Computed values

Calculations on rhombohedral Ca2AuO2I (R-3m, no. 166) (biaxial ε_∥ = +1.5%, (10-10) plane) with PBEsol yield a median energy of the optical transitions of 6.246 eV, an energy relative to the unstrained cell of 2.665 meV/atom and a mean in-plane stress, positive in tension of 1.446 GPa.
Calculations on monoclinic SbAlPAs (Cm, no. 8) with PBEsol yield a formation energy of -0.07 eV/atom.
With BLYP, we obtain for orthorhombic BaCa3S4 (Cmmm, no. 65) an elastic Debye temperature of 362.5 K.
Calculations on monoclinic Lu2AlNbO7 (Cm, no. 8) (biaxial ε_∥ = +0.8%, (001) plane) with vdW-DF-cx yield a calculated smallest direct gap of 4.019 eV.
With r2SCAN, we obtain for trigonal CsZnInCl6 (P312, no. 149) an elastic constant C33 of 22.55 GPa, an elastic constant C44 of 6.70 GPa, a Poisson's ratio (Hill average) of 0.329, a longitudinal speed of sound in a polycrystal of 3.110 km/s, a transverse speed of sound in a polycrystal of 1.571 km/s and an elastic Debye temperature of 165.6 K.
Calculations on trigonal VCrC (P-31m, no. 162) with PBEsol+DMFT yield a largest lasting moment of a d shell in the paramagnet of 0.353 μB, a largest instantaneous moment of a d shell of 1.969 μB and a mass enhancement of the quasiparticles of 1.377.
With PET-OMat-S (machine-learned potential), we obtain for rhombohedral Y4PdAu2Zn (R-3m, no. 166) (uniaxial strain ε = +1% along [11-20]) a volume of 22.9 Å³/atom.
Calculations on tetragonal AgCuAl2S4 (I-42m, no. 121) (at a pressure of 5 GPa) with r2SCAN yield a hole mass (harmonic mean over directions) of 0.676 m_e.
With WC, we obtain for MgCd3SeTe3 (Amm2) a calculated band gap of 0.69 eV.
With PET-OMat-S (machine-learned potential), we obtain for tetragonal ScNbMnFe (P4_2/mmc, no. 131) a formation energy of -0.05 eV/atom.
With PET-OMat-S (machine-learned potential), we obtain for cubic TiTa2Mo (Fm-3m, no. 225) (remark: without LO-TO splitting) a highest zone-center phonon of 223 cm-1.
Calculations on monoclinic MnAlB (C2/m, no. 12) with HISS yield a calculated smallest direct gap of 1.418 eV.
With PBEsol, we obtain for Pb2ZnTcO6 (I4/m) a volume of 12.3 Å³/atom.
With r2SCAN+D3(BJ), we obtain for rhombohedral Bi2SSe2 (R3m, no. 160) a calculated smallest direct gap of 0.878 eV.
Calculations on monoclinic Nb2Re2S7Te (Pm, no. 6) with rev-vdW-DF2 yield a calculated band gap of 0.62 eV.
With HSE06, we obtain for Mn3FeHg2Al2 (Fmmm) a calculated band gap of 0.00 eV.
Calculations on orthorhombic FeCoB2 (Imma, no. 74) with PBEsol yield a volume of 7.7 Å³/atom.
With HSE06, we obtain for orthorhombic AgYS2 (Amm2, no. 38) a calculated band gap of 2.55 eV.
Calculations on tetragonal UPt5Al2 (I4/mmm, no. 139) with r2SCAN yield a magnetic moment of 0.32 μB/atom.
With PBEsol, we obtain for ramsdellite TiO2 (biaxial ε_∥ = +1%, (100) plane) a volume of 11.4 Å³/atom. As measured, unstrained TiO2 (Pnma) has a volume of 11.43 Å³/atom (diffraction).
With HSE06+BSE, we obtain for NaLaZr2O6 (R3) (remark: doubtful) a binding energy of the lowest direct exciton of 0.662 eV, an energy of the lowest bright exciton of 4.985 eV and a refractive index at 589 nm with excitons of 2.177.
Calculations on tetragonal Mn2Zr2CSi2 (I4/mmm, no. 139) with r2SCAN (remark: doubtful) yield a formation energy of -0.65 eV/atom.
With PBEsol, we obtain for trigonal Ni3Ir2Co5 (P3m1, no. 156) a density of states within about 0.2 eV of the Fermi level of 1.287 states/eV per atom, a spin polarisation near the Fermi level of -29.99 % and a largest spin moment on one atom of 1.713 μB.
With r2SCAN, we obtain for monoclinic HfZr2Pd4As4 (Pm, no. 6) (uniaxial strain ε = +0.75% along [001]) a lattice constant a of 6.619 Å, a lattice constant b of 3.902 Å, a lattice constant c of 7.750 Å, a density of 9.011 g/cm³, a mean distance to the nearest neighbour of 2.571 Å and a shortest distance from Hf to its first shell of neighbours of 2.747 Å.